1. antifluorite Li2Se (space group Fm-3m): MACE-MPA-0 (machine-learned potential) V/N 18.5 A^3/atom; vs experiment: volume = 18.05 Å³/atom (diffraction)
2. La₂ScInO₆ (space group P2₁/c, monoclinic): r2SCAN meta-GGA (remark: doubtful) directionally averaged hole effective mass (harmonic mean) 1.350 m_e